When cubic HAlO₂ (Pa3̄, No. 205) ([001] axis strained by +2.4%, remaining dimensions unchanged) is calculated with DFT (r2SCAN), the electron effective mass is 0.37 m_e.
We ran PBE0 on CaLa2TiO6 (P21/c) and found that its calculated smallest valence-to-conduction band gap at the same k-point is 5.802 eV.
When monoclinic magnesium cadmium zinc oxide MgCd₃Zn₂O₆ (Cm, No. 8) (+0.8% equibiaxial strain in (001)) is calculated with DFT (PBE), the distance from zinc to the furthest atom in its first coordination sphere is 2.045 Å and the out-of-plane strain normal to (001) is -1.102 %.
When tetragonal gallium telluride Ga₂Te₅ (I4/m, No. 87) is calculated with hybrid DFT (HSE06), the calculated band gap is 1.33 eV. When Ga2Te5 (I4/m) is measured, the smallest direct gap is 1.36 eV (film, optical absorption corrected for scattering).
When orthorhombic cesium iron zirconium fluoride CsFeZrF₇ (Cmcm, No. 63) is calculated with DFT (r2SCAN), the net magnetic moment μ is 0.40 Bohr magnetons per atom.
When orthorhombic barium strontium titanium oxide Ba₂SrTi₃O₉ (Cmmm, No. 65) (uniaxial strain ∥ [100]: -2.4%) is calculated with DFT (r2SCAN), the cell volume per atom is 12.4 Å³/atom.
When rhombohedral Sb₃Al₄P₄As₃ (R3m, No. 160) is calculated with MACE-MPA-0 (machine-learned potential), the cell volume per atom is 25.9 Å³/atom.
We ran DFT (PBE) on hexagonal cadmium selenide CdSe (P6₃/mmc, No. 194) and found that its lowest optical phonon frequency at Γ (imaginary shown as negative) is 51.86 cm^-1.